DFT results

Li2PbF6 in R3 / HSE / cell volume per atom: 12.7 Å³/atom
monoclinic Au₅Sn in P2/m / r²SCAN / N(E) within ~0.2 eV of E_F: 0.307 states/eV per atom / isotropic shear modulus μ (Hill approximation): 12.75 GPa / Hill-averaged Young's modulus: 37.00 GPa / ν_H: 0.451 / polycrystalline longitudinal sound velocity: 2.944 km s⁻¹ / transverse sound velocity v_t of the polycrystalline aggregate: 0.877 km s⁻¹; vs observed: Au5Sn (R3): Young's modulus 76 GPa (nanoindentation); Au5Sn (R32): Poisson's ratio 0.4
tetragonal BeMnSe₂ in I4̄2d / SevenNet-0 (machine-learned potential) (remark: without LO-TO splitting) / highest optical phonon frequency at Γ: 507 cm-1
TlI-type SnS, +0.8% [010] uniaxial strain / r2SCAN+rVV10 / d_max from Sn to its first coordination shell: 2.891 Å / strain averaged over the two transverse directions: -0.071 %